Simulation summary

When TiPdGe (Pnma, no. 62) ((100) biaxial strain, ε = -1.5%) is calculated with MACE-MPA-0 (machine-learned potential), the cell volume per atom is 16 Å3/atom. Experimentally, unstrained TiPdGe (P-62m) has a volume of 15.52 Å³/atom (293 K, diffraction).
We ran PBEsol on Ti2Si5C7 (R3m, no. 160) and found that its cell volume per atom is 11 Å3/atom.
When Ga6PAs5 (C2) (+3% uniaxial strain along [100]) is calculated with HSE06, the cell volume per atom is 23 Å3/atom.
When PdNiCuSb (Pmmm, no. 47) is calculated with PBEsol, the cell volume per atom is 14 Å3/atom.
We ran MACE-MPA-0 (machine-learned potential) on AgInSnTe4 (I-4, no. 82) and found that its cell volume per atom is 36 Å3/atom.
When SrMoCO2 (P4/mmm, no. 123) is calculated with PBEsol, the cell volume per atom is 13 Å3/atom.
When FeSi2 (Cmce, no. 64) ((100) biaxial strain, ε = -3%) is calculated with PBEsol0, the cell volume per atom is 11 Å3/atom. When unstrained FeSi2 (Cmce) is measured, the volume is 12.54 Å³/atom (diffraction).
When Ag2Au5 (R-3m, no. 166) is calculated with AM05, the cell volume per atom is 17 Å3/atom.